DFT results

Calculations on ordered Mg$_{0.5}$Zn$_{0.5}$O (space group P4/mmm) with PBEsol yield a static dielectric constant of 16.1. Calculations on Ag$_{2}$Ga$_{2}$SeS$_{3}$ (space group C2) with PBEsol (remark: doubtful) yield a static dielectric constant of 10.9. Calculations on K$_{2}$AlF$_{5}$ (space group P4/mmm) with PBEsol yield a static dielectric constant of 5.9. With PBEsol, we obtain for ordered In$_{0.5}$Al$_{0.5}$P (space group P3m1) a static dielectric constant of 11.8. With PBEsol, we obtain for γ-Si$_{3}$N$_{4}$ (space group Fd$\bar{3}$m) a static dielectric constant of 12.4. Experiment gives Si3N4 (amorphous) a static permittivity of 7.5 (298 K). With PBEsol, we obtain for CaB2SnO6 (space group R-3) a static dielectric constant of 9.1. Calculations on B1 NaH with r2SCAN+D3(BJ)-ATM yield a static dielectric constant of 8.1. With PBE+U, we obtain for smithsonite (ZnCO$_{3}$) a static dielectric constant of 11.1. Measurements on ZnCO3 (R-3c) find a static permittivity of 9.58 (powder, coaxial line at 900 MHz). Calculations on Ga$_{6}$PN$_{5}$ (space group P31m) with PBEsol yield a static dielectric constant of 12.0. Calculations on CaMg$_{3}$Se$_{4}$ (space group Pm$\bar{3}$m) with PBEsol yield a static dielectric constant of 20.2. Calculations on Li$_{4}$ZnCdCl$_{8}$ (space group F$\bar{4}$3m) with PBEsol yield a static dielectric constant of 8.5. With PBEsol, we obtain for Na$_{3}$InCo$_{2}$O$_{6}$ (space group C2/m) (remark: doubtful) a static dielectric constant of 12.1. Calculations on cubic Cs$_{2}$AgSbCl$_{6}$ with PBE yield a static dielectric constant of 14.8. With PBEsol, we obtain for Cu$_{3}$AgI$_{4}$ (space group P$\bar{4}$3m) (remark: doubtful) a static dielectric constant of 7.7. Calculations on Zn4SeS3 (space group P-43m) with PBEsol yield a static dielectric constant of 9.3. Calculations on K$_{2}$Se$_{3}$ (space group Cmc2$_{1}$) with PBE (remark: doubtful) yield a static dielectric constant of 10.9. With PBEsol, we obtain for Li4Mg4AsP3 (space group P-43m) (remark: doubtful) a static dielectric constant of 11.7. Calculations on LaLuTaNbO$_{8}$ (space group P2) with PBEsol yield a static dielectric constant of 19.4. Calculations on Zn4SiGe3N8 (space group P1) with PBE yield a static dielectric constant of 10.4. Calculations on minrecordite (CaZnC$_{2}$O$_{6}$) with PBE+U yield a static dielectric constant of 10.3. With PBEsol, we obtain for Ge$_{3}$N$_{4}$ (space group I$\bar{4}$3d) a static dielectric constant of 12.3. Experimentally, Ge3N4 (amorphous) has a static permittivity of 8 (CVD film). With PBEsol, we obtain for Cs$_{2}$Pd$_{3}$S$_{4}$ (space group Fmmm) a static dielectric constant of 9.9. In experiments on Cs2Pd3S4 (C2/m), the static permittivity is 8 (approximate value). Calculations on BeZn$_{5}$O$_{6}$ (space group P31m) with PBE (remark: doubtful) yield a static dielectric constant of 10.0. With PBEsol, we obtain for ordered In$_{0.8}$Al$_{0.2}$P (space group R3m) (remark: doubtful) a static dielectric constant of 13.5. Calculations on ZrTiO4 (space group I41md) with PBEsol yield a static dielectric constant of 230.8. In the lab, ZrTiO4 (disordered (high-temperature form), Pbcn) shows a static permittivity of 42.4 (ceramic, at 8.3 GHz, 94% dense, quenched, cation-disordered). With PBEsol, we obtain for ordered K$_{0.6}$Na$_{0.4}$Cl (space group Immm) a static dielectric constant of 8.6. Calculations on ordered Al$_{0.75}$In$_{0.25}$N (space group C2/m) with PBE yield a static dielectric constant of 37.8. Calculations on BaSrH$_{3}$NO$_{6}$ (space group P$\bar{6}$) with PBE yield a static dielectric constant of 9.6. With PBEsol, we obtain for CdMgZn2O4 (space group Pm) (remark: doubtful) a static dielectric constant of 9.8. With PBE, we obtain for ordered BeSe$_{0.75}$S$_{0.25}$ (space group P$\bar{4}$3m) a static dielectric constant of 7.7. Calculations on GaBAl$_{2}$N$_{4}$ (space group Pm) with PBEsol (remark: doubtful) yield a static dielectric constant of 42.0. With PBEsol, we obtain for Ac$_{4}$O$_{4}$BrCl$_{3}$ (space group I4mm) a static dielectric constant of 13.9.